Computed values

crystal & symmetry & case & method & remark & result & measured \\
\hline
GeSi3C3Sn & Pmm2, orthorhombic & - & GFN1-xTB (tight binding) & - & lowest Γ-point phonon frequency excluding acoustic modes (imaginary reported as negative) 100.3 cm-1 & - \\
TiHfS4 & P-3m1, trigonal & under biaxial strain of +1% in the (0001) plane & rev-vdW-DF2 & - & lowest Γ-point phonon frequency excluding acoustic modes (imaginary reported as negative) 29.56 cm-1 & - \\
TaAlO4 & Cmmm, orthorhombic & under biaxial strain of +1% in the (100) plane & GGA-PBE & - & E(ε) − E(0) 3.358 meV atom⁻¹; average in-plane normal stress (+ tensile, − compressive) 5.374 GPa & - \\
CsCNSe & Pnma, orthorhombic & - & PBE+D3(BJ) & - & theoretical min. direct gap 3.787 eV & - \\
Fe2CoPd2Ni & Amm2 & - & EAM (force field) & without LO-TO splitting & maximum zone-center phonon frequency (no LO-TO splitting) 259 cm-1 & - \\
WSe2 & - & sheet, on the lattice of WS2 & GGA-PBE & - & VBM depth below vacuum 4.94 eV & - \\
NbHf5N6 & P-3m1, trigonal & under biaxial strain of -1% in the (0001) plane & r²SCAN & - & a-axis lattice constant 3.149 Å; c-axis length 15.70 Å; density ρ 13.17 g/cc; mean nearest-neighbour distance 2.229 Å; shortest center-to-vertex distance in the N coordination polyhedron 2.194 Å; longest center-to-vertex distance in the N coordination polyhedron 2.258 Å & - \\
1T-TaS2 & P-3m1, trigonal & under uniaxial strain of +1% in the [1-100] direction & PBE+D3(BJ) & - & lowest Γ-point phonon frequency excluding acoustic modes (imaginary reported as negative) 224.8 cm-1 & - \\
Ga2AlN3 & P3m1 & +4.5% biaxial strain in the (0001) plane, other dimensions held & GW (G0W0 from PBE) & - & theoretical min. direct gap 2.750 eV & Ga2AlN3 (alloy, P63mc): band gap = 4.09 eV (film, photoluminescence peak) \\
Co6WTa & P-6m2, hexagonal & - & GGA-PBEsol & doubtful & E_form -0.21 eV atom⁻¹ & - \\
GaIn3Se2S2 & R3m, rhombohedral & - & DFT-LDA & - & m_e* 0.09 m0 & - \\
ZnLiN & P-43m, cubic & - & DFT-LDA & doubtful & static k value 15.9 & - \\